Computed values

Crystal, Space group, System, Theory, Remark, Result, measured
Rb3CuI2, "Immm, orthorhombic", "+1.5% biaxial strain in the (001) plane, other dimensions held", SG4, -, lowest ω_opt(Γ) (< 0 if imaginary) 35.02 cm-1, -
Al2Sn2Si2O11, "P-1, triclinic", -, rVV10, -, directionally averaged hole effective mass (harmonic mean) 3.086 mₑ; shear modulus (VRH average) 24.82 GPa; aggregate Young's modulus Y (VRH) 61.64 GPa; ω_max(Γ) of the simulation cell 970.7 cm-1; Poisson's ratio νH in the Hill approximation 0.242, -
BaAgCu, "P-6m2, hexagonal", -, BLYP, -, N(E) within ~0.2 eV of EF 0.432 states/eV per atom; avg. Fermi velocity vF 5.478 10⁵ m/s, -
PbZn4Se5, "Imm2, orthorhombic", -, GLLB-SC, -, calculated bandgap energy 2.36 eV, -
Al5GaSn, P4/mmm, -, PET-OMAD-S (machine-learned potential), -, heat of formation 0.13 eV/atom, -
Ga3AlP2As2, "P3m1, trigonal", +1.6% uniaxial strain along [1-100], r2SCAN+D3(BJ)-ATM, -, calculated direct band gap 1.286 eV, -
TiNbVBi, "I4/mmm, tetragonal", -0.5% biaxial strain in the (100) plane, PET-OMAD-S (machine-learned potential), -, lowest ω_opt(Γ) (< 0 if imaginary) 59.63 cm-1, -
Cu4Sn2S2Te3Se, "P1, triclinic", -, HSE06, -, heat of formation -0.30 eV/atom, -
Ca2CdAl7, "P4mm, tetragonal", -, PBEsol, -, C33 139.4 GPa; C44 34.82 GPa; Poisson's ratio νH in the Hill approximation 0.267; vL (polycrystal) 5.833 km/s; transverse elastic wave velocity in the polycrystal 3.290 km/s; Debye temperature (elastic) 395.4 K, -
KH2N, "P2_1/m, monoclinic", -, r²SCAN, -, mean atomic volume 13.1 Å^3/atom, volume = 13.86 Å³/atom (diffraction)
Zn2OS, "I-42d, tetragonal", -, PBEsol, -, electron effective mass 0.15 mₑ, -
MgHf3As4, "Pm-3m, cubic", -, HSE06, -, Poisson's ratio νH in the Hill approximation 0.251; vL (polycrystal) 4.867 km/s; transverse elastic wave velocity in the polycrystal 2.807 km/s; Debye temperature (elastic) 342.5 K, -
Ga7Sb5As2, R3m, -, r²SCAN, -, mean atomic volume 27.1 Å^3/atom, -
MgScAuPt, "P4mm, tetragonal", on the lattice of MgScIrPt, HSE06, -, N(E) within ~0.2 eV of EF 0.324 states/eV per atom; avg. Fermi velocity vF 8.768 10⁵ m/s, -
Zr3VC2N2, P-6m2, -, PET-OMAD-S (machine-learned potential), without LO-TO splitting, top zone-centre optical mode 630 cm-1, -
RbMgAs3O6, "R3, rhombohedral", -, r²SCAN, -, lowest ω_opt(Γ) (< 0 if imaginary) 58.15 cm-1; direction-averaged optical dielectric constant 2.980; static refractive index n(0) averaged over directions 1.726; Δn (ne − no) 0.118, -
Ge3C, "C2/m, monoclinic", -, PET-OMAD-S (machine-learned potential), -, mean atomic volume 16.8 Å^3/atom, -
TlSbTeO6, "P312, trigonal", +1% biaxial strain in the (0001) plane, r²SCAN, -, unit-cell edge length a 5.313 Å; lattice parameter c 6.215 Å; D_calc 6.008 g cm⁻³; average nearest-neighbor distance ⟨dNN⟩ 2.060 Å; shortest Te–neighbor distance in the first coordination shell 1.951 Å; maximum first-shell bond length around tellurium 1.951 Å, -
La3Cd2, "I4/mmm, tetragonal", -, r2SCAN+SOC, -, mean atomic volume 31.4 Å^3/atom, -
As2Se3, "P-3m1, trigonal", +1.6% biaxial strain in the (0001) plane, HSE06+D3, without LO-TO splitting, top zone-centre optical mode 260 cm-1, -
Ag3VTe4, "P-43m, cubic", -, HSE06, -, electron effective mass 1.07 mₑ, -
D019 Ti3Sn, -, -, r²SCAN, -, heat of formation -0.33 eV/atom, -
KBaI3, "Cmcm, orthorhombic", -, r²SCAN, -, direction-averaged optical dielectric constant 3.110; static refractive index n(0) averaged over directions 1.764, -
La4Y2O9, "P3m1, trigonal", -, PBEsol, -, static refractive index n(0) averaged over directions 2.188; Δn (ne − no) -0.030, -
Ag3PdNi, "P2/m, monoclinic", at 4 GPa, HSE06, doubtful, spin polarization near the Fermi level -8.86 %; largest atomic spin magnetic moment 1.030 Bohr magnetons, -
WC-type HfS, "P-6m2, hexagonal", -, r²SCAN, -, mean atomic volume 17.1 Å^3/atom, -
Si4Ge3Sn, "Cm, monoclinic", "-3% biaxial strain in the (001) plane, other dimensions held", r²SCAN, without LO-TO splitting, top zone-centre optical mode 526 cm-1, -
Zr2S3Se, "Pm, monoclinic", -, r2SCAN+rVV10, -, heat of formation -1.60 eV/atom, -
NO2, "P-1, triclinic", at 2 GPa, sX-LDA, -, mean atomic volume 10.3 Å^3/atom, "NO2 (P21/c) at ambient pressure: volume = 13.54 Å³/atom (228 K, diffraction)"
ZrSn3S7Se, "P3m1, trigonal", -, DD-RSH-CAM, -, calculated direct band gap 2.266 eV, -
Ag2TlGaSSe3, "P1, triclinic", -, PBEsol, without LO-TO splitting, top zone-centre optical mode 314 cm-1, -
Pd3In, "Pm-3m, cubic", +0.75% biaxial strain in the (111) plane, MACE-MPA-0 (machine-learned potential), without LO-TO splitting, top zone-centre optical mode 168 cm-1, -